First-principles data

With PET-OMat-S (machine-learned potential), we obtain for Co₃SiGe (P-6m2) ((3+3) SL) a volume of 12.5 Å³/atom. With PBEsol, we obtain for Hg2SiGeN4 (P3m1) (1 + 1 superlattice) a volume of 13.0 Å³/atom. With PBE, we obtain for ZnCNi₃ (Pm-3m) a volume of 10.7 Å³/atom. With EAM (force field), we obtain for Ni₆FePt intermetallic (Fm-3m) ((1+1) SL) a volume of 11.1 Å³/atom. With r²SCAN, we obtain for ordered WGe₀.₂₅Si₁.₇₅ (Imm2) a volume of 13.6 Å³/atom. Calculations on 2H delafossite copper gallium oxide with PBEsol yield a volume of 10.9 Å³/atom. Measurements on CuGaO2 (R-3m) find a volume of 11.32 Å³/atom (diffraction). With PBE, we obtain for ZrNbC₂ (zirconium niobium carbide) (P4/mmm) a volume of 12.1 Å³/atom. Calculations on CsRbSe (cesium rubidium selenide) (P4/mmm) ((2+2) SL) with PBEsol yield a volume of 44.8 Å³/atom. With BLYP, we obtain for Ru₄Zn₂SnGe (ruthenium zinc tin germanide) (P4/mmm) ((1+1) SL) a volume of 15.3 Å³/atom. Calculations on ordered Zn₀.₅Cd₀.₅S (Pmmn) ((2+2) SL) with r²SCAN yield a volume of 18.3 Å³/atom. With BLYP, we obtain for yttrium orthoaluminate (R-3c) a volume of 10.8 Å³/atom. In experiments on YAlO3 (P63/mmc), the volume is 12.34 Å³/atom (diffraction). With EAM (force field), we obtain for PtAu intermetallic (P4/nmm) ((2+2) SL) a volume of 16.2 Å³/atom.